Simulation summary

Nb$_3$Co$_3$C (space group #227) was studied in PBEsol+DMFT at 600 K with a fixed double counting, paramagnetic, where its charge gap of the paramagnetic DMFT solution equals 0.0 eV, its mass renormalisation factor within DMFT equals 1.50, its γ$_{DMFT}$ per f.u. equals 24.0 mJ/(mol K²), its largest DMFT instantaneous on-site magnetic moment (z component) equals 1.71 μ_B and its largest long-time local moment (z component, paramagnetic DMFT) equals 0.39 μ_B.

monocalcium aluminate (space group #11) was studied in r²SCAN, where its total magnetic moment per atom equals 0.00 μ_B/atom.

Within r²SCAN, Sc$_2$GeTe$_4$ (space group #12) is found to have a V/N of 29.9 Å3/atom.

Within r²SCAN, BaNb7O9 (space group P4/mmm) is found to have a V/N of 12.9 Å3/atom. When BaNb7O9 (P4/mmm) is measured, the volume is 12.86 Å³/atom (diffraction).

Within r²SCAN, Li8TiO6 (space group R-3) is found to have a ρ$_{calc}$ of 2.70 g/cm3, a formation energy with respect to competing phases of 15 meV atom⁻¹ and a cohesive energy of 4.62 eV per atom.

Within AFQMC on cohesion (with the RPA's size correction), Mg$_2$SeS (space group #115) is found to have an AFQMC cohesive energy of 3.777 eV per atom and a relative correlation contribution to the cohesive energy of 28 %.

A (110)-oriented surface of Sr$_2$Fe(CN)$_2$ (space group #72) (spin-paired calculation) was studied in r²SCAN, where its surface energy equals 1.04 J m-2.

Within r²SCAN+DMFT at 600 K with a fixed double counting, LiVTe2 (space group C2/m) (double counting: fixed, bands: r2scan, kelvin: 600) is found to have a share of the density of states projected onto magnetic ions at the poorer gap edge in dynamical mean-field theory (0 if there is no gap or a wide band sets it) of 0.00 %.

Sc$_6$Co$_2$Sn (space group #71) was studied in r²SCAN (remark: the magnetic order is undecided), where its total magnetic moment per atom equals 0.01 μ_B/atom.

Ag$_3$TeS (space group #2) was studied in r²SCAN with spin-orbit coupling, where its E$_{inv}$ (r2SCAN, negative for inverted bands) equals -0.19 eV.

Within the RPA on a second structure type (on r²SCAN's orbitals), InBi (space group F-43m) is found to have a RPA relative energy of the rock-salt structure of 37 meV atom⁻¹.

Within r²SCAN, zinc indate (space group #74) is found to have an enthalpy of formation of -1.72 eV per atom.

MnVOF$_5$·4H$_2$O (space group #4) was studied in r²SCAN+U+rVV10 (remark: the magnetic order is undecided), where its total magnetic moment per atom equals 0.00 μ_B/atom.

Within r²SCAN, a (201)-oriented surface of Fe$_2$CoB$_2$ (space group #127) is found to have a surface energy of 2.51 J m-2.

Within r²SCAN, a (10$\bar{1}$1)-oriented surface of CaMn$_6$GaGe$_5$ (space group #187) is found to have a surface energy of 1.23 J m-2.

Sb$_4$Te$_3$ (space group #166) was studied in r²SCAN with spin-orbit coupling, where its E$_{inv}$ (r2SCAN, negative for inverted bands) equals -1.05 eV.

AlIr$_2$O$_6$ (space group #150) was studied in r²SCAN, where its V/N equals 9.9 Å3/atom.

The (0001) surface of TbPt3Zn2 (space group P63/mmc) was studied in r²SCAN, where its work function Φ equals 4.74 eV.

Within r²SCAN+rVV10, a (0001)-oriented surface of InSbSe$_2$ (space group #166) is found to have a surface energy of 0.34 J m-2.

Within r²SCAN+U, the (12-32) surface of K4MnF6 (space group R-3c) is found to have a surface energy of 0.40 J m-2.

Within a test of r²SCAN's magnetic order (no splitting calculated), Mn$_2$In$_2$O$_7$ (space group #227) (remark: not an altermagnet) is found to have a HSE06 mean altermagnetic band splitting of 0.000 eV.

Within r²SCANh, anti-Ruddlesden–Popper Ca$_4$As$_2$O (space group #139) is found to have a V/N of 22.6 Å3/atom.

paraelectric antimony sulfoiodide (space group #62) was studied in HSE06, where its calculated E$_g$ equals 2.27 eV. In the lab, SbSI (Pnma) shows a band gap of 1.88 eV.

delafossite silver ferrite (space group #166) was studied in r²SCAN+U, where its enthalpy of formation equals -1.17 eV per atom.

A (131)-oriented surface of TbCuSi$_2$ (space group #63) was studied in r²SCAN, where its surface energy equals 1.17 J m-2.

A (112)-oriented surface of TaFeGe (space group #62) (spin-paired calculation) was studied in PBEsol, where its work function Φ equals 4.66 eV.

Within r²SCAN, the (10-1) surface of TiNb2C2 (space group C2/m) is found to have a work function Φ of 3.70 eV.

Within r²SCAN, LaNiO2(O2) (space group P21/c) is found to have a highest magnetic moment on any atom of 0.79 μ_B, a saturation magnetisation μ_0M_s of 0.00 T and a min(E$_{non}$-FM) − E$_{FM}$ of -16 meV per magnetic atom.

Within r²SCAN, Mn$_5$Ge (space group #65) (spin-paired calculation) is found to have an enthalpy of formation of 0.47 eV per atom.

Sr$_2$CdAs$_2$ (space group #36) was studied in HSE06, where its enthalpy of formation equals -1.07 eV per atom.

Co2B (space group I4/mcm) was studied in r²SCAN, Reuss's bound at 300 K, where its bulk modulus in the Reuss approximation at T = 300 K from the r2SCAN meta-GGA equals 263.8 GPa.

Fe5Rh3 (space group Im-3m) was studied in the RPA on formation and cohesion (on r²SCAN's orbitals), where its RPA atomization energy per atom equals 4.99 eV per atom and its energy of formation from the elements within the RPA equals -0.232 eV per atom.